AlB2-type magnesium diboride (space group P6/mmm), under 10 GPa / r2SCAN meta-GGA / atomic volume: 9.0 Å^3/atom [lab value: MgB2 (P6/mmm) at ambient pressure: volume = 9.68 Å³/atom (diffraction)]
hexagonal titanium diboride / PET-OMAD-S (machine-learned potential) / atomic volume: 8.4 Å^3/atom [lab value: volume = 8.59 Å³/atom (diffraction)]